First-principles data

wurtzite ZnTe by a fit to the RPA's screening (on r2SCAN's bands) → inverse range of the screening 1.18 Å⁻¹
La2Ti2O7 (space group P21) by r²SCAN → density 5.76 g/cm³, energy above competing phases -27 meV/atom, cohesive energy 7.01 eV/atom [experimental value: density 5.6 g/cm³]
Nb₂PTe₂ (space group P6₃/mmc) by r2SCAN+rVV10 → density 6.98 g/cm³, energy above competing phases 78 meV/atom, cohesive energy 5.12 eV/atom, states at Fermi level 0.60 per eV per atom
Ca₂BiVO₆ (space group Cmc2₁) by r²SCAN → net moment 0.00 μB per atom
K₃Li₂Au (space group P4/nmm), treated as non-magnetic by r²SCAN → density 1.99 g/cm³, cohesive energy 1.69 eV/atom, states at Fermi level 0.467 per eV per atom
ScRuP (space group P-62m) by r2SCAN+rVV10 → net moment 0.00 μB per atom
cinnabar (HgS) by r2SCAN+rVV10 → density-of-states mass of the electrons 0.59 mₑ, electron mass in the lightest direction 0.36 mₑ, electron mass in the heaviest direction 0.69 mₑ, electrons' distance to the next band at their edge 2.04 eV, density-of-states mass of the holes 4.50 mₑ, hole mass in the lightest direction 1.39 mₑ [experimental value: HgS (zinc blende, F-43m): electron mass 0.05 m_e]
PdSbSe (space group P213) by isotropic Eliashberg theory in PBEsol → superconducting temperature by isotropic Eliashberg theory 0.1 K [experimental value: PdSbSe (pyrite type, Pa-3): superconducting temperature 1 K]
Na2LiFeF6 (space group Fm-3m) by r2SCAN+U → volume 11.6 Å³ per atom
TaVP (space group Pnma) by r2SCAN, for the best-conducting or the mean polarisation (remark: above a zero of ε1 at 2.29 eV that is too damped to count) → energy of the lowest plasmon for the best-conducting or the mean polarisation 22.69 eV
La₃AlBr₃ (space group Pm-3m) by r²SCAN → resistivity at 300 K 31.7 μΩ cm
Rb₂PdSe₂ (space group Immm) by r2SCAN+rVV10 (remark: without LO-TO splitting) → top optical phonon 232 cm⁻¹
La₂IrIn₈ (space group P4/mmm) by r²SCAN → volume 25.2 Å³ per atom [experimental value: volume 24.79 Å³/atom (293 K, diffraction)]
KMg2Cd2As3 (space group P-4m2) by GGA-PBEsol → energy of formation -0.43 eV per atom
Li3CrF4 (space group P4/mmm) by r2SCAN+U → density 2.66 g/cm³, energy above competing phases 333 meV/atom, states at Fermi level 0.13 per eV per atom
YCd₂AuS₄ (space group P-3m1) by r2SCAN+rVV10 → volume 25.7 Å³ per atom
ZnB₂S₄ (space group I-4) by HSE → theoretical band gap 3.70 eV
BaBC₇ (space group P-6m2) by r²SCAN → net moment 0.00 μB per atom
Ti₄Mo₃Zn (space group Im-3m) by GGA-PBE → density 7.19 g/cm³, energy above competing phases 35 meV/atom, cohesive energy 5.24 eV/atom, states at Fermi level 1.18 per eV per atom
Na₅(HPO₄)(PO₄) (space group Pmn2₁) by r²SCAN → energy of formation -2.23 eV per atom
Pd₈Pt₁₁Zn₅ (space group P4/mmm) by r²SCAN → share of sunlight that a flat surface absorbs 29 %, plasmonic quality −ε1/ε2 at 633 nm 0.67, reflectance at 633 nm 69 %, transmittance of daylight through a film 10 nm thick 22 %, contrast of the reflectance between polarisations at 633 nm 6 points, ratio of the second-greatest to the greatest of the three principal plasma energies 1
Ruddlesden-Popper Ba2SnO4 (space group I4/mmm) by r2SCAN, averaged at 300 K → mean hole mass 2.21 mₑ
BeHI (space group P2₁2₁2₁) by G0W0 with spin-orbit coupling → theoretical band gap 5.62 eV
hexagonal YSi₂ by r2SCAN+rVV10 → energy of formation -0.58 eV per atom
MgNb₂O₄ (space group Pm) by r²SCAN → energy of formation -2.73 eV per atom
LiTiSiAs (space group P4/nmm) by r²SCAN → volume 15.0 Å³ per atom
Pt3BiP (space group P4mm) by GGA-PBEsol → energy of formation -0.34 eV per atom
CaNi₂Si (space group P6₃/mmc) by GGA-PBEsol → resistivity at 300 K 11.1 μΩ cm
SrAg₂Ge₂ (space group I4/mmm) by r²SCAN → density 6.93 g/cm³, energy above competing phases -3 meV/atom, cohesive energy 3.42 eV/atom, states at Fermi level 0.29 per eV per atom
ThCuPO (space group R-3m) by r²SCAN → density 8.47 g/cm³, energy above competing phases 108 meV/atom, cohesive energy 6.09 eV/atom
TlLaO₂ (space group R-3m) by HSE → theoretical least direct gap 2.76 eV, theoretical band gap with spin-orbit coupling 2.63 eV, density 8.04 g/cm³, energy above competing phases 129 meV/atom
LaB₃C₃ clathrate by r²SCAN (remark: without LO-TO splitting) → top optical phonon 901 cm⁻¹